LiIn2AsS2 (I-4m2) | HSE12 | calculated band-gap energy: 1.84 eV
tetragonal ordered Ti3Ni2In0.5Ga0.5 (I4/mmm) | HISS | electronic DOS in a window of about ±0.4 eV centered on the Fermi energy: 0.535 states/eV per atom | enthalpy of mixing ΔH_mix from the P4/mmm end members Ti3Ni2Ga and Ti3Ni2In: 9.052 meV/atom
NaBa2AgBr6 (R3), at 0.5 GPa | PBEsol (remark: without LO-TO splitting) | highest-frequency Γ mode without LO–TO splitting: 177 cm-1
beta-HfMo2O8 (C2/c), +2% biaxial strain in the (001) plane | HSE06+BSE | lowest direct exciton binding energy: 1.000 eV | lowest optically allowed excitonic transition energy: 3.849 eV | index of refraction n at a wavelength of 589 nm accounting for electron-hole attraction: 2.289
rhombohedral ZnSnSe2 (R3m), at 4 GPa | LDA | lowest zone-centre optic mode frequency (negative when imaginary): 42.00 cm-1
tetragonal Zr4N3 (I4/mmm) | PET-MAD-S 1.6 (machine-learned potential) | elastic modulus C44: 113.9 GPa | Poisson's ratio ν_H in the Hill approximation: 0.232 | speed of sound (longitudinal, polycrystalline): 7.153 km s⁻¹ | transverse wave speed c_T in a polycrystalline solid: 4.224 km s⁻¹ | θ_D from elastic constants: 579.5 K
rhombohedral ordered Cd0.5Mg0.5S0.5Se0.5 (R3m) | mBEEF (remark: doubtful: it includes the strain energy of another functional's geometry) | ΔH_f: -1.12 eV/atom
orthorhombic Hg3Se2Te (Imm2) | r2SCAN (remark: without LO-TO splitting) | highest-frequency Γ mode without LO–TO splitting: 169 cm-1
tetragonal Zn2AuZr (P4/mmm) | HSE06 | ΔH_f: -0.29 eV/atom
tetragonal V4WTa3Ge4 (I4mm) | r2SCAN | electronic DOS in a window of about ±0.4 eV centered on the Fermi energy: 0.587 states/eV per atom | ω_max(Γ) of the simulation cell: 328.9 cm-1
orthorhombic RuNO2F6 (Cmmm) | optPBE-vdW (remark: doubtful) | average electron effective mass: 5.75 m_e
Na2MgSiTe4 (I-4) | r2SCAN (remark: doubtful: it relaxed to a cell whose proportions differ from the given one's by over 8%) | volume: 34.5 A^3/atom
tetragonal AlAuSe2 (P4_2/m) | vdW-DF2 | bulk modulus: 11 GPa
B2PAs (P-4m2) | r²SCAN+D3(BJ)-ATM | total (electronic + ionic) dielectric constant: 9.1
In2Te2BrI (Cm) | HSE06+D3 | volume: 39.5 A^3/atom
tetragonal AgPt8 (I4/mmm) | PBEsol | ΔH_f: 0.02 eV/atom
ZrSc7As4 (I-42m) | r²SCAN+SOC | volume: 19.9 A^3/atom
Ag2SiSn (P4/mmm), on the lattice of Ag2GaSn | r²SCAN+SOC (remark: doubtful) | mean carrier speed at the Fermi energy: 11.09 10⁵ m/s
stannite-type SnHgCu2Te4 | HSE06 | calculated band-gap energy: 0.44 eV
orthorhombic Bi2CdBa2 (Cmc2_1) | r²SCAN+SOC | calculated band-gap energy: 0.00 eV
orthorhombic VW3CN (Imm2), +3% biaxial strain parallel to (010) | r2SCAN (remark: without LO-TO splitting) | highest-frequency Γ mode without LO–TO splitting: 667 cm-1
tetragonal Pd4Au (I4/mmm) | r2SCAN | lowest zone-centre optic mode frequency (negative when imaginary): 94.72 cm-1
VSbO5 (C2/c) | HISS (remark: without LO-TO splitting) | highest-frequency Γ mode without LO–TO splitting: 1036 cm-1
NiWO4 (P2/c), -2% biaxial strain in the (001) plane | PBEsol+SOC (remark: not the ground state) | largest on-site spin moment: 1.525 μ_B | largest magnitude of the atomic orbital moment μ_L: 0.158 μ_B; vs expt.: unstrained NiWO4 (P2/c): ordered moment 2.25 μB (single crystal, for Ni, single-crystal neutron diffraction)
trigonal GeSi6C (P3m1), +0.5% biaxial strain parallel to (0001) | GFN1-xTB (tight binding) | lowest zone-centre optic mode frequency (negative when imaginary): 31.87 cm-1
rhombohedral Zn7S6Se (R3m) | Stillinger-Weber (force field) | volume: 20.2 A^3/atom
trigonal ordered Mg0.25Zn0.75Se0.5Te0.5 (P3m1) | PET-MAD-S 1.6 (machine-learned potential) | lowest zone-centre optic mode frequency (negative when imaginary): 35.24 cm-1 | mean phonon thermal conductivity κ_ph at a temperature of 300 K: 8.874 W/(m K) | 300 K lattice thermal conductivity (LTC) transverse to the c axis: 9.659 W/(m K) | lattice thermal conductivity in the c direction at 300 K: 7.304 W/(m K) | mean κ_lat of the monoisotopic crystal at T = 300 K: 9.317 W/(m K)
tetragonal Ir (iridium) (I4/mmm) | r2SCAN | volume: 14.8 A^3/atom; vs expt.: Ir (Fm-3m): volume 14.15 Å³/atom (diffraction)
trigonal BiSbSSe2 (P3m1) | LDA (remark: without LO-TO splitting) | highest-frequency Γ mode without LO–TO splitting: 230 cm-1
rhombohedral Co3IrSi4 (R3) | PBEsol+DMFT | max. long-lived d moment (PM state): 0.078 μ_B | largest instantaneous d-shell moment m_inst: 1.323 μ_B | effective mass enhancement: 1.266
cubic OsYNaH6 (F-43m), at 8 GPa | HSE06 | volume: 8.8 A^3/atom
monoclinic Cd3PbS4 (Cm), +3% biaxial strain parallel to (100) | HSE06 | longest Cd bond length in the first coordination shell: 2.650 Å